Calculated properties

Hf₂TiS₄Se₂ [P3̄m1] / rVV10 / bulk modulus K: 39 GPa
α-ditantalum carbide / MACE-MPA-0 (machine-learned potential) / highest Gamma-point phonon wavenumber of the calculated cell: 632.5 cm-1
CuPSe [Pnma] / HSE06 (remark: doubtful: it includes the strain energy of another functional's geometry) / formation enthalpy: -0.2 eV atom⁻¹
SnAu₂ [P4/nmm] / LDA / mean density of states in a window of roughly ±0.2 eV centred on EF: 0.324 states/eV per atom
gallium sesquiselenide [C2/m] / revM06 / calculated electronic band gap: 3.5 eV; vs measured: Ga2Se3 (β, Cc): band gap 2.04 eV (77 K, indirect, electroabsorption)
Ti₃Te [Cmcm] / PBEsol / bulk modulus K: 122 GPa
In4GaP5 [I-4], -4.5% uniaxial strain along [100], other dimensions held / MACE-MPA-0 (machine-learned potential) (remark: without LO-TO splitting) / maximum zone-center phonon frequency (no LO-TO splitting): 349 cm-1
InAl3SbAs3 [P3m1], +1.5% biaxial strain in the (10-10) plane / r2SCAN (remark: without LO-TO splitting) / maximum zone-center phonon frequency (no LO-TO splitting): 362 cm-1
Hg₆MgTe₇ [R3m] / HISS / volume per atom: 34 Å3/atom
Pt5Pd [Cmmm] / PBEsol / mean density of states in a window of roughly ±0.2 eV centred on EF: 1.775 states/eV per atom / Voigt–Reuss–Hill shear modulus: 68.74 GPa / E_Hill: 190.3 GPa / polycrystalline Poisson's ratio ν (Hill average): 0.385 / vL (polycrystal): 4.276 km/s / isotropic aggregate VS: 1.851 km/s
hcp hafnium metal [P6₃/mmc], +0.5% (101̄0) biaxial strain / PBEsol / calculated electronic band gap: 0.0 eV; vs measured: unstrained Hf (P63/mmc): band gap 0 eV (a metal, no gap)
Cu₅Fe₄ [I4/mmm] / r2SCAN / lowest q = 0 optical phonon frequency ν_opt (minus sign if imaginary): 118.1 cm-1